Simulation summary

PBE run on ordered CdS0.5Se0.5 (#166), (11-20) surface, 4.0 Å thin film finished: ionization energy = 5.37 eV
PBE run on clinoenstatite-type magnesium metagermanate, (001) surface, 10.2 Å thin film finished: ionization energy = 6.28 eV
PBE run on chalcopyrite copper indium selenide (#122), (110) surface, 10.2 Å thin film finished: ionization energy = 4.78 eV; vs expt.: CuInSe2 (I-42d): ionisation energy = 5.65 eV (single crystal, (011) face, photoelectron spectroscopy)
HSE06@PBE run on wurtzite aluminum monophosphide (#186), (10-10) surface, 16.7 Å thin film finished: ionization energy = 6.11 eV